{"formula": "Ti4NiRh", "sg": "P4/mmm", "case": "-2% biaxial strain in the (001) plane", "xc": "DFT-PBEsol", "mean atomic volume [Å3/atom]": 14.2}
{"formula": "Co2FeNi2", "sg": "R3m", "xc": "MACE-MPA-0 (machine-learned potential)", "frequency of the lowest Γ-point optical mode (negative values denote imaginary frequencies) [cm⁻¹]": 80.54}
{"formula": "C4MoSiW2", "sg": "P3m1", "case": "ordered P3m1 structure with 30% unlike-atom pairs", "xc": "DFT-HSE06", "remark": "doubtful: it includes the strain energy of another functional's geometry", "energy measured from that of the P3m1 ordering with an unlike-pair fraction of 20% [meV/atom]": 2.753}
{"formula": "RbKSnCl6", "sg": "I-4", "xc": "DFT (LDA)", "remark": "doubtful", "harmonic average of the effective mass of holes over crystal directions [m_e]": 2.074}
{"formula": "O4VW", "sg": "Pmn2_1", "xc": "DFT-HSE06", "density of states within about 0.4 eV of the Fermi energy [states/eV per atom]": 0.091, "spin polarization near the Fermi level [%]": 5.69, "largest atomic spin magnetic moment [μB]": 1.615}
{"formula": "MnRh5Cu2", "sg": "I4/mmm", "case": "+1.6% biaxial strain in the (100) plane, other dimensions held", "xc": "DFT-r2SCAN", "density of states within about 0.2 eV of the Fermi energy [states/eV per atom]": 1.133, "spin polarization near the Fermi level [%]": 39.62, "largest atomic spin magnetic moment [μB]": 3.816, "strain energy [meV/atom]": 9.168, "mean in-plane stress σ_∥ (positive = tensile) [GPa]": 6.673}
{"formula": "C4H8N2O2Se", "sg": "P-1", "xc": "r²SCAN+D3(BJ)-ATM", "remark": "doubtful: the cell may not be fully relaxed", "harmonic average of the effective mass of holes over crystal directions [m_e]": 3.759}
{"formula": "CuRhZn4", "sg": "C2/m", "xc": "DFT-r2SCAN", "density of states within about 0.2 eV of the Fermi energy [states/eV per atom]": 0.321, "modulus of rigidity (Hill average) [GPa]": 41.10, "modulus of elasticity (Hill average) [GPa]": 112.2, "Poisson's ratio ν_H in the Hill approximation": 0.365, "longitudinal acoustic velocity (polycrystalline average) [km/s]": 4.642, "polycrystalline shear wave velocity [km/s]": 2.141}
{"formula": "Al3SbAs2", "sg": "P-3m1", "case": "P3m1 order with 33% unlike pairs", "xc": "DFT-PBEsol", "density of states within about 0.4 eV of the Fermi energy [states/eV per atom]": 0.329, "energy measured from that of the P-3m1 ordering with an unlike-pair fraction of 33% [meV/atom]": 3.292}
{"formula": "N", "sg": "P63/mmc", "measured": "N2 (Pa-3): optical gap 8.5 eV (film, 6 K, VUV absorption)", "xc": "OFR2", "calculated bandgap [eV]": 7.02}
{"formula": "Cd2InLiSe4", "sg": "I-42m", "xc": "DFT-HSE06", "mean atomic volume [Å3/atom]": 27.7}
{"formula": "AgBiSb2Te4", "sg": "Fmmm", "xc": "DFT-r2SCAN", "mean atomic volume [Å3/atom]": 30.5}
{"formula": "As4Ga2Sr3", "sg": "C2/c", "case": "(100) in-plane biaxial strain of +1.6%", "xc": "Hartree-Fock", "calculated bandgap [eV]": 6.57}
{"formula": "TaNbC2", "sg": "P-6m2", "case": "at 10 GPa", "xc": "PET-OMAD-S (machine-learned potential)", "mean atomic volume [Å3/atom]": 10.6}
{"formula": "Ag2Al", "sg": "Cmcm", "xc": "DFT-PBEsol", "mean atomic volume [Å3/atom]": 16.1}
{"formula": "AgC2Li", "sg": "P-6m2", "case": "(0001) in-plane biaxial strain of -1.5%", "xc": "DFT-r2SCAN", "mean atomic volume [Å3/atom]": 15.8}
{"formula": "KTi2NbO6", "sg": "C2/m", "xc": "SevenNet-0 (machine-learned potential)", "mean atomic volume [Å3/atom]": 13.4}
{"formula": "MnS4Y2", "sg": "Cmc2_1", "case": "antiferromagnetic order between adjacent (001) planes", "xc": "TM", "largest atomic spin magnetic moment [μB]": 4.278}
{"formula": "Co2FeNi", "sg": "I-4m2", "xc": "DFT-r2SCAN", "density of states within about 0.2 eV of the Fermi energy [states/eV per atom]": 0.696, "average Fermi velocity [10⁵ m/s]": 4.047, "spin polarization near the Fermi level [%]": -62.67, "modulus of rigidity (Hill average) [GPa]": 81.11, "modulus of elasticity (Hill average) [GPa]": 215.2, "C11 [GPa]": 253.3}
{"formula": "Ca2N3P", "sg": "Cmce", "xc": "DD-PBE0", "strong-absorption onset (α = 10 μm⁻¹) [eV]": 4.906, "optical reflectivity at a wavelength of 589 nm [%]": 13.23, "real part of the complex refractive index at 589 nm": 2.143, "extinction coefficient k at 589 nm": 0.000, "real part of the complex refractive index at 193 nm": 2.566, "extinction coefficient k at 193 nm": 0.716}
{"formula": "CoFe2Ni3", "sg": "P3m1", "xc": "DFT-r2SCAN", "remark": "doubtful: it includes the strain energy of another functional's geometry", "formation energy from the elements [eV atom⁻¹]": 0.02}
{"formula": "HgNa", "sg": "R-3m", "case": "at p = 4 GPa", "xc": "DFT (LDA)", "remark": "doubtful: the average over energy may be far from the value at the Fermi level itself, and can even change the other way", "density of states within about 0.4 eV of the Fermi energy [states/eV per atom]": 0.368}
{"formula": "IrO4Ru", "sg": "Cmmm", "case": "+3% strain along the [010] axis, no transverse cell relaxation", "xc": "PET-OMat-S (machine-learned potential)", "strain energy [meV/atom]": 12.96, "tension-positive uniaxial stress [GPa]": 12.24}
{"formula": "AsO8Sc2V", "sg": "I-4", "case": "uniaxial strain ∥ [001]: +1%", "xc": "DFT-HSE06", "calculated minimum direct band gap [eV]": 4.372, "strain energy [meV/atom]": 0.472, "tension-positive uniaxial stress [GPa]": 1.726}